orthorhombic Mg2CdPd3Zn2 (Immm, #71) by DFT (r2SCAN) -> lattice parameter a 3.670 Å, unit-cell edge length b 4.106 Å, c lattice constant 16.59 Å, crystallographic density Dx 8.121 g cm⁻³, mean nearest-neighbour distance 2.696 Å
monoclinic SrRu2S4O2 (C2, #5), -2% biaxial strain in the (001) plane by DFT (r2SCAN) -> lattice parameter a 5.724 Å, unit-cell edge length b 9.988 Å, c lattice constant 5.891 Å, crystallographic density Dx 4.456 g cm⁻³, mean nearest-neighbour distance 2.150 Å, min. Sr–1NN distance 2.486 Å
tetragonal MgIrGa (I4mm, #107) by DFT (r2SCAN) -> lattice parameter a 3.163 Å, c lattice constant 9.072 Å, crystallographic density Dx 10.47 g cm⁻³, mean nearest-neighbour distance 2.633 Å, min. Ga–1NN distance 2.581 Å
monoclinic Mg2VO3 (C2/m, #12) by DFT-PBEsol -> lattice parameter a 5.022 Å, unit-cell edge length b 2.997 Å, c lattice constant 7.429 Å, crystallographic density Dx 4.382 g cm⁻³, mean nearest-neighbour distance 2.071 Å, angle between the a and c axes of the conventional cell 90.43 deg
tetragonal OsGa3 (P42/mnm, #136) by DFT (r2SCAN) -> lattice parameter a 6.483 Å, c lattice constant 6.788 Å, crystallographic density Dx 9.298 g cm⁻³, mean nearest-neighbour distance 2.454 Å
orthorhombic CrB by DFT (r2SCAN) -> lattice parameter a 2.904 Å, unit-cell edge length b 7.794 Å, c lattice constant 2.901 Å, crystallographic density Dx 6.352 g cm⁻³, mean nearest-neighbour distance 1.958 Å, min. Cr–1NN distance 2.146 Å [experiment: a = 2.967, b = 7.853, c = 2.927 Å (polycrystal, X-ray diffraction, on the paper's own axes), density 6.11 g/cm³ (orthorhombic (ξ), X-ray density)]
tetragonal Sc2AlN3 (I4/mmm, #139), at 4.5 GPa by hybrid DFT (HSE06) -> lattice parameter a 3.090 Å, c lattice constant 12.91 Å, crystallographic density Dx 4.282 g cm⁻³, mean nearest-neighbour distance 2.076 Å, min. N–1NN distance 2.054 Å, maximum distance from N to its first-shell neighbors 2.304 Å
CaInBr3 (Cmcm) by DFT (r2SCAN) -> lattice parameter a 4.256 Å, unit-cell edge length b 14.14 Å, c lattice constant 10.90 Å, crystallographic density Dx 3.993 g cm⁻³, mean nearest-neighbour distance 2.955 Å